At the r2SCAN level, the 193Ir Mössbauer effect in HoIr₃B₂ (No. 191) shows an Ir Mössbauer ΔEQ of 2.67 mm/s, an iridium electric field gradient (Vzz) of 16.7 ×10²¹ V/m² and an Ir-site field-gradient asymmetry parameter of 0.48.

According to r2SCAN+rVV10, Sb(0001) on TiSi2(111) (C49 structure) has a work of adhesion (capped at twice the metal surface energy) of 0.67 J m⁻².

According to r2SCAN+rVV10, Cd₂Zn₂TeSe₃ (No. 5) has a single-axis rms displacement u_rms (Cd, 0 K) of 0.047 Å, a single-axis rms displacement u_rms (Zn, 0 K) of 0.050 Å, a single-axis rms displacement u_rms (Te, 0 K) of 0.040 Å and a single-axis rms displacement u_rms (Se, 0 K) of 0.044 Å.

At the r2SCAN level, CuP₂S₆ (No. 15) shows a C46 of 0.5 GPa.

At the PBE0 level, NiAs-type PtPb shows a heat of formation of -0.36 eV atom⁻¹. When PtPb (P63/mmc) is measured, the formation enthalpy is -69.39 kJ/mol (high-temperature direct synthesis calorimetry).

At the r2SCAN level, ScPaMoO₆ (No. 163) shows a Curie temperature TC of 42 K, a magnetic ordering temperature in the mean-field approximation of 55 K, an asymptotic Curie temperature of 55 K, a quadratic spin-wave dispersion coefficient of 59 meV Å² and an Aex of 0.41 pJ/m.

According to r2SCAN, a neutral Va(Si) center in Mn₅SiB₂ (No. 140) (Si-rich) (remark: ends as B on Si's site beside a vacancy of B) has a change in net magnetic moment of -0.5 μ_B.

According to r2SCAN, Mg₄AuIn (No. 47) has a gold electric field gradient (Vzz) of 22.7 ×10²¹ V/m², an Au-site field-gradient asymmetry parameter of 0.67, an unsigned quadrupole coupling constant (QCC) of Au of 301 MHz and an Au NQR frequency ν_NQR (highest line) of 161 MHz.

According to r2SCAN, the 193Ir Mössbauer effect in Ba₂CoIrGa₆ (No. 166) has an Ir Mössbauer ΔEQ of -0.44 mm/s, an iridium electric field gradient (Vzz) of -2.84 ×10²¹ V/m² and an Ir-site field-gradient asymmetry parameter of 0.00.

At the r2SCAN+rVV10 level, CuGaTe₂ (copper gallium telluride) (No. 160) shows a single-axis rms displacement u_rms (Cu, 298 K) of 0.131 Å, a single-axis rms displacement u_rms (Ga, 298 K) of 0.116 Å and a single-axis rms displacement u_rms (Te, 298 K) of 0.108 Å.

According to HSE06+SOC, Cu₂CdGeSe₂S₂ (No. 42) has an undoped thermopower at 600 K with ∇T along a of -515 μV/K, an undoped thermopower at 900 K with ∇T along a of -337 μV/K, a thermopower S (undoped, b direction, 600 K) of -804 μV/K, a thermopower S (undoped, b direction, 900 K) of -507 μV/K, an intrinsic c-axis thermopower at 600 K of -703 μV/K and an intrinsic c-axis thermopower at 900 K of -463 μV/K.

At the r2SCAN level, the 197Au Mössbauer spectrum of Ag3AuIn (Pnma) shows an Au Mössbauer ΔEQ of -0.12 mm/s.

At the r2SCAN level, Sr₂Zn₄AlGe₃ (No. 115) shows a universal anisotropic index of 0.06.

At the r2SCAN+SOC level, Ti₃CoN (No. 63) shows a μ_orb of Co (spins ∥ a) of 0.031 μ_B and a Co orbital magnetic moment (spin quantization axis along b) of 0.032 μ_B.

According to r2SCAN, La₂IrPt₃Si₄ (No. 115) has an iridium electric field gradient (Vzz) of -17.5 ×10²¹ V/m² and an Ir-site field-gradient asymmetry parameter of 0.00.

According to HSE06+SOC, holes in Sc3PbB (Pm-3m) has a Seebeck coefficient at 900 K and a carrier concentration of 1e+18 cm⁻³ of 30 μV/K, a Seebeck coefficient at 900 K and a carrier concentration of 1e+19 cm⁻³ of 31 μV/K, a Seebeck coefficient at 900 K and a carrier concentration of 1e+20 cm⁻³ of 39 μV/K and a Seebeck coefficient at 900 K and a carrier concentration of 1e+21 cm⁻³ of 79 μV/K.

At the r2SCAN level, RaFeAsO (No. 129) shows a density of states at the Fermi level with spin-orbit coupling of 0.69 per eV per atom.

According to r2SCAN, Sr2GaNbO6 (I4/m) (at 300 K) has a phonon frequency at 50% of cumulative κ_lat (grain size 100 nm) of 177 cm^-1 and a phonon frequency at 90% of cumulative κ_lat (grain size 100 nm) of 384 cm^-1.

At the HSE06+SOC level, TiFe₄Si₃ (No. 123) shows a S_undoped(600 K) with DOS scattering of 900 μV/K and a S_undoped(900 K) with DOS scattering of 618 μV/K.

According to r2SCAN+rVV10 with HSE06 band edges, a Fᵢ center in Nb₂OF₈ (No. 13) (growth conditions most conducive to defect formation) has a defect formation energy of the +1 charge state for EF at the valence band edge of 0.43 eV.

At the r2SCAN level, In6GaSn (P-1) shows an energy above the convex hull of 57 meV/atom.

According to r2SCAN, ZnIn₁₄Ga (No. 65) has an energy above the convex hull of 58 meV/atom.

According to HSE06+SOC, free holes in Zn₅SeS₄ (No. 156) has a peak τ-scaled power factor σS²/τ at 300 K of 2.0 ×10¹⁰ W/(m K² s), a peak τ-scaled power factor σS²/τ at 600 K of 7.1 ×10¹⁰ W/(m K² s) and a peak τ-scaled power factor σS²/τ at 900 K of 13 ×10¹⁰ W/(m K² s).

According to r2SCAN+SOC, CrFe₂B₄ (No. 71) has a μ_orb of Cr (spins ∥ a) of -0.005 μ_B, a μ_orb of Fe (spins ∥ a) of 0.032 μ_B and a Fe orbital magnetic moment (spin quantization axis along b) of 0.018 μ_B.

According to HSE06+SOC, CdAl₄As₄Se (No. 160) has an intrinsic carrier density at 900 K of 1.2e+14 cm⁻³.

At the r2SCAN+U level, EuYbH2I2 (P4mm) shows an asymptotic Curie temperature of -0.43 K.

At the HSE06 level, Na on Si's site in diamond cubic Si (Fd-3m) shows a zero-phonon line for electron capture in charge state +1 of 0.74 eV, a Franck–Condon relaxation energy on electron trapping by the +1 charge state of 0.07 eV, a photoluminescence peak energy for radiative recombination of a conduction-band electron with the defect in charge state +1 of 0.66 eV and a FWHM at 300 K of the luminescence from electron capture by a centre of charge +1 of 0.14 eV.

According to r2SCAN+rVV10, the 197Au Mössbauer effect in CsAuTiSe₃ (No. 12) has an Au Mössbauer ΔEQ of -5.32 mm/s, a gold electric field gradient (Vzz) of -49.4 ×10²¹ V/m² and an Au-site field-gradient asymmetry parameter of 0.29.

At the r2SCAN+rVV10 level, Ni(SCN)₂ (nickel(II) thiocyanate) (No. 12) (for T = 300 K) shows a phonon thermal conductivity along the a axis of 15 W/(m K), a κL along b of 7.8 W/(m K) and a lattice thermal conductivity along the c axis of 2.5 W/(m K).

At the HSE06 level, Mg(Al)–Mg(Al) in rhombohedral lanthanum aluminum oxide (remark: the host may rearrange around Mg_Al–Mg_Al(+2); the host may rearrange around Mg_Al–Mg_Al(+1); a level of Mg_Al–Mg_Al may be missing) shows a (+2/+1) charge transition level above the VBM of 0.18 eV and a (+2/+1) charge transition level below the CBM of 5.28 eV.

At the r2SCAN with HSE06 band edges level, N on O's site in Zn2AlO2N (Cmc21) (in equilibrium with the phases into which the crystal would decompose) shows an E_form (EF at midgap) of 1.38 eV.

At the r2SCAN+rVV10 with HSE06 band edges level, the TiC(100)/single-layer PbI₂ contact (remark: this method failed a lab check: a barrier's change between two contacts, against spectra) shows an n-type Schottky barrier height of 0.203 eV.